Computed values

According to r2SCAN+U, V₃Sr₂O₉ in Cc has a total magnetic moment per atom of 0.00 Bohr magnetons per atom.

At the r2SCAN+rVV10 level, GaCd₂CuSe₂S₂ in Cm shows a ΔEf of -0.59 eV/atom.

According to r²SCAN, Y2IrGe in Amm2 has an average volume per atom of 22.2 A^3/atom.

According to r²SCAN, SnCa₂N₂ in P4₂/mbc has a ΔEf of -0.82 eV/atom.

At the r2SCAN+rVV10 level, CrTa₂B₆ in P6/mmm shows a ΔEf of -0.62 eV/atom.

At the r2SCAN+rVV10 level, SnSc₃B in Pm3̄m shows a total magnetic moment per atom of 0.00 Bohr magnetons per atom.

At the HSE06 level, ordered CdTe₀.₇₅Se₀.₂₅ in P4̄3m shows a theoretical lowest direct bandgap of 1.44 eV and a theoretical Eg^SOC of 1.17 eV.

According to r²SCAN, a GaPt₂Si₂(0001) slab in P6₃/mmc (remark: on (0001), with the saddle 0.04 eV below the gas) has an energy barrier for dissociating gaseous H₂S on the surface (r²SCAN) of 0.00 eV.

At the r²SCAN level, a HgAg₂GeTeS₃(010) slab in Cm shows a specific surface energy of 0.31 J/m2.

At the r²SCAN level, a C49 TiGe₂(010) slab (remark: on the Ti side of (010), next to Ti) shows a r2SCAN energy of H₂O fragments coadsorbed on neighboring sites of -1.09 eV.

At the r2SCAN+rVV10 level, Zn8Se7S in F-43m shows a calculated density of 5.22 g/cm3, a decomposition energy (negative if stable) of 5 meV per atom and a cohesive energy per atom of 3.06 eV/atom.

At the r2SCAN+rVV10 level, TiGe2O6 in C2/c shows a bulk modulus B0 of 97 GPa.

According to r²SCAN, K2MgZnF6 in Fm-3m has a Wulff-averaged surface energy of 0.61 J/m2, an area fraction of the dominant facet family in the Wulff shape of 77 %, a flatness of the equilibrium crystal habit of 1, an equilibrium crystal shape (ECS) elongation of 1 and a formation energy at a particle size of 5 nm of -3.138 eV/atom.

At the r2SCAN+rVV10 level, the (102) surface of Ga4SnAs2Te in I-42m shows a specific surface energy of 0.69 J/m2.

At the r2SCAN+rVV10 level, Hg₇RhAs₁₆ in P1 shows a calculated density of 7.55 g/cm3, a decomposition energy (negative if stable) of 160 meV per atom, a cohesive energy per atom of 2.42 eV/atom and a total DOS at the Fermi energy of 0.18 per eV per atom.

At the r²SCAN level, Mo₃TiAs₄ in Pm shows a calculated density of 8.00 g/cm3, a decomposition energy (negative if stable) of 26 meV per atom, a cohesive energy per atom of 4.60 eV/atom and a total DOS at the Fermi energy of 0.61 per eV per atom.

At the r²SCAN level, a Hᵢ center in GaZnNi in Pnma shows an E_bind (single H interstitial) of -0.56 eV, a lattice volume expansion due to a single hydrogen interstitial of 8.5 Å³ and a change in total magnetic moment of the cell on adding one H atom of 0.00 μ_B.

According to r2SCANh, Sn₁₂CdBa₇O₃₂ in Cm has a theoretical Eg^SOC of 3.22 eV, a calculated density of 6.04 g/cm3 and a decomposition energy (negative if stable) of 65 meV per atom.

According to r2SCAN+rVV10, Ag5Sb in Cmmm has a theoretical band gap of 0.00 eV.

At the r²SCAN level, the (20-21) surface of HfZr in P-6m2 shows a specific surface energy of 1.93 J/m2.

At the r²SCAN level, AlZr₃C in Cmcm shows a calculated density of 5.70 g/cm3, a decomposition energy (negative if stable) of 2 meV per atom, a cohesive energy per atom of 6.34 eV/atom and a total DOS at the Fermi energy of 0.67 per eV per atom.

At the r²SCAN level, the (101) surface of NbRhGe in Pnma shows a specific surface energy of 2.33 J/m2.

At the DD-r2SCANH with spin-orbit coupling level, monoclinic GaTe in C2/m shows a theoretical band gap of 1.78 eV. When it is measured, the band gap is 1.69 eV (298 K).

According to r²SCAN, the (010) surface of Bi2O2S in Pnnm has an ionization potential of 5.68 eV.

At the r²SCAN level, a Mg₃K₂SiP₄(010) slab in C222 (remark: may be polar) shows a specific surface energy of 0.79 J/m2.

According to r²SCAN, MgSbF5 in P21/c has an ion-clamped dielectric constant (r²SCAN) of 2.49.

At the optB86b-vdW level, ilmenite-type SnZnO₃ in R3̄ shows an average volume per atom of 11.6 A^3/atom.

At the r²SCAN level, YRu3Si2 in P6/mmm (remark: the magnetic order is undecided) shows a max. atomic moment of 0.34 μ_B, a μ_0M_s of 0.12 T, an absolute value of the spin polarization at EF of 22 % and a min(E_non-FM) − EFM of 3 meV per magnetic atom.

According to r²SCAN, Ca₂P₆O₁₇ in P2₁ has an ion-clamped dielectric constant (r²SCAN) of 2.29.

According to PBEsol, CuAsSe in Pnma (compare: mixture) has a PBEsol equilibrium volume of 20.99 A^3/atom and a PBEsol formation energy of -0.104 eV/atom. In experiments on CuAsSe (Pbcn), the volume is 21.29 Å³/atom (diffraction).

At the r²SCAN level, the (11-1) surface of Mg2Si2AsP3 in C2 shows a specific surface energy of 0.86 J/m2.

At the r²SCAN level, Mn6Fe7 in P-1 shows an elastic shear modulus of 56 GPa and a modulus of elasticity in tension of 141 GPa.